DFT results

formula & symmetry & system & theory & result & expt. \\
\hline
rock-salt SnS & Fm-3m & - & r2SCAN+rVV10 & volume 24.1 Å³/atom & volume = 24.39 Å³/atom (diffraction) \\
ordered HfS$_{1.5}$Se$_{0.5}$ & - & freestanding sheet & rVV10 & calculated band gap 0.94 eV & - \\